Calculated properties

LaBiGa$_{2}$O$_{6}$ [R32, no. 155] by GGA-PBE => electron effective mass 0.41 m_0
SrTiNi2Zn [Amm2], +2% biaxial strain in the (001) plane by r²SCAN => volume 18.7 A^3/atom
ordered MoS$_{0.5}$Se$_{1.5}$ [P3m1, no. 156] by GW (G₀W₀@PBE) => theoretical band-gap energy 1.16 eV
tetragonal perovskite barium titanate by GGA-PBEsol (remark: without LO-TO splitting) => highest Γ-point phonon frequency 523 cm^-1; vs expt.: highest zone-centre phonon = 519 cm⁻¹ (polycrystal, Raman)
Pt4GeSi3 [Pm], at 16 GPa by r²SCAN => electronic DOS g(E$_{F}$) 0.206 states/eV per atom
Pb$_{2}$ZrHfO$_{6}$ [Pmm2, no. 25] by GGA-PBEsol => theoretical minimum vertical band gap 2.742 eV
LaSc$_{2}$AlO$_{6}$ [R32, no. 155] by GGA-PBE => electron effective mass 0.60 m_0
AlB$_{2}$N$_{3}$ [Cmcm, no. 63], at 4 gigapascals by rev-vdW-DF2 => theoretical band-gap energy 2.58 eV
CuCo2Ni [P-6m2] by r²SCAN => total magnetic moment per atom 1.07 μB/atom
CuMnO$_{2}$ [C2/m, no. 12] by GGA-PBEsol (remark: not the ground state) => theoretical band-gap energy 0.00 eV
CdZnSSe [Pmm2, no. 25] by MACE-MPA-0 (machine-learned potential) => volume 24.8 A^3/atom
Pd$_{3}$Fe [Fm-3m, no. 225] by GGA-PBE => density 10.46 g/cc, mean NN distance 2.684 Å, unit-cell edge length a 6.198 Å, shortest interatomic distance involving Pd 2.684 Å
IrCo$_{2}$NiAl$_{4}$ [Pmm2, no. 25] by GGA-PBE => electronic DOS in a window of about ±0.2 eV centered on the Fermi energy 0.483 states/eV per atom, spin polarization ratio near the Fermi energy 13.28 %, maximum site-projected spin moment 0.457 μ_B
MgBi$_{2}$HfO$_{6}$ [R3, no. 146], with the lattice vectors of MgBi$_{2}$TiO$_{6}$ by AM05 (remark: doubtful) => hole effective mass (harmonic mean over directions) 2.079 m_0
Sc$_{3}$InAl$_{2}$N$_{6}$ [C2, no. 5], uniaxial strain ε = -1% along [001] by PET-OMat-S (machine-learned potential) => volume 10.7 A^3/atom
ordered In$_{0.75}$Al$_{0.25}$N [P3m1, no. 156] by MACE-MPA-0 (machine-learned potential) => elastic constant C$_{44}$ 54.23 GPa, polycrystalline Poisson's ratio ν (Hill average) 0.304, Vickers hardness (empirical model) 8.875 GPa, longitudinal sound speed in the polycrystalline material 5.891 km s⁻¹, shear sound speed (polycrystalline) 3.124 km s⁻¹, elastic Debye temperature θ$_{D}$ 424.0 K